At the r2SCAN meta-GGA level, AgNa$_{2}$I$_{3}$ [No. 164] shows a heat of formation of -1.19 eV atom⁻¹.
At the DFT-LDA level, B2 AlIr (remark: doubtful) shows a mean density of states in a window of roughly ±0.2 eV centred on E$_{F}$ of 0.277 states/eV per atom.
At the PET-MAD-S 1.6 (machine-learned potential) level, V$_{2}$CP [No. 123] shows a lowest optical-branch frequency at the BZ center (negative for an imaginary mode) of -187.3 1/cm.
According to DFT (PBE), TiMg$_{2}$SiO$_{6}$ [No. 146] (at a pressure of 6 GPa) (remark: without LO-TO splitting) has a highest optical phonon frequency at Γ of 730 1/cm.
According to PET-MAD-S 1.6 (machine-learned potential), Ru$_{3}$Hf$_{3}$As$_{2}$P [No. 174] (biaxially strained by +1.5% in the (11$\bar{2}$0) plane) has an average volume per atom of 16.0 Å³/atom.
At the SevenNet-l3i5 (machine-learned potential) level, Al$_{2}$AsP [No. 115] shows a heat of formation of -0.57 eV atom⁻¹.
At the HSE06@PBE level, GaBiO$_{3}$ [No. 194] (at a pressure of 3 GPa) shows a calculated smallest direct gap of 3.006 eV.
At the DFT (PBEsol) level, K2CoTiO4 [Pmm2] (at 4 GPa) shows an average volume per atom of 11.4 Å³/atom.
According to DFT-LDA, dizirconium silicide [No. 166] has a mean density of states in a window of roughly ±0.2 eV centred on E$_{F}$ of 0.388 states/eV per atom and an average v$_{F}$ of 2.816 10⁵ m/s.
At the MACE-MPA-0 (machine-learned potential) level, Co2Ni2GeSi3 [Pm] shows a shear modulus (VRH average) of 80.83 GPa and a Young's modulus E in the Hill approximation of 210.0 GPa.
According to HSE06 hybrid DFT, AlY$_{2}$ScO$_{6}$ [No. 187] has a calculated electronic band gap of 4.88 eV.
According to DFT (PBEsol), SnCeO$_{4}$ [No. 15] has a heat of formation of -2.57 eV atom⁻¹.
According to GFN1-xTB (tight binding), CuAu-ordered Ga$_{2}$PAs [No. 115] has a bulk modulus B$_{0}$ of 63 GPa.
At the r2SCAN+SOC level, CoTe [P63/mmc] (-0.75% biaxial strain in the (0001) plane) shows a density of states at the Fermi energy of 0.632 states/eV per atom, a strain energy of 1.298 meV per atom and a mean in-plane normal stress in the tension-positive convention of -1.681 GPa.
At the DFT (PBEsol) level, Sn2GeSi3N8 [Pm] (+1% biaxial strain in the (001) plane) shows a hole effective mass m$_{h}$* harmonically averaged over directions of 1.464 m_e.
According to PBE0@PBE, β-trisilicon tetranitride [No. 176] (ε_[1$\bar{1}$00] = -2%, uniaxial) has a calculated smallest direct gap of 6.620 eV. In experiments on unstrained Si3N4 (Fd-3m), the band gap is 5.05 eV.